Crystal & Symmetry & System & Theory & Remark & Result & expt. \\
\hline
tetragonal Ca$_{2}$ZnN$_{2}$ & I4/mmm, No. 139 & uniaxial [110] strain of -2.4% & PBE & - & lowest optical phonon at the zone centre (negative if imaginary) 147.6 cm⁻¹ & - \\
rhombohedral BiSbSe$_{3}$ & R3m, No. 160 & - & rev-vdW-DF2 & - & shear modulus (Hill average) 22.86 GPa; Young's modulus (Hill average) 56.81 GPa; elastic constant C11 84.99 GPa; elastic constant C12 23.65 GPa; elastic constant C13 23.10 GPa; elastic constant C33 41.33 GPa & - \\
LaCo5 & Cccm & -3.6% uniaxial strain along [010], other dimensions held & LDA & - & mean distance to the nearest neighbour 2.392 Å; shortest distance from La to its first shell of neighbours 2.623 Å; longest distance from La to its first shell of neighbours 3.121 Å & - \\
forsterite (Mg2SiO4) & Pnma & -3% uniaxial strain along [100] & PET-OMat-S (machine-learned potential) & - & energy relative to the unstrained cell 4.969 meV/atom; uniaxial stress, positive in tension -5.016 GPa & - \\
Si7C4Ge3 & R3m & - & PBE+D2 & - & density of states within about 0.4 eV of the Fermi level 0.252 states/eV per atom & - \\
GeBi$_{2}$Te$_{4}$ & - & two-dimensional (2D) nanosheet & PBE & doubtful & ionization energy 5.25 eV & - \\
cubic magnesium titanate & Pm$\bar{3}$m, No. 221 & - & RPBE & - & volume 11.6 Å³/atom & MgTiO3 (R-3): volume 10.25 Å³/atom (diffraction) \\
trigonal Mo$_{2}$Se$_{3}$Te & P$\bar{3}$m1, No. 164 & ordered, space group P$\bar{3}$m1, 6% unlike pairs & PET-OMat-S+D3(BJ) (machine-learned potential) & - & volume 20.9 Å³/atom & - \\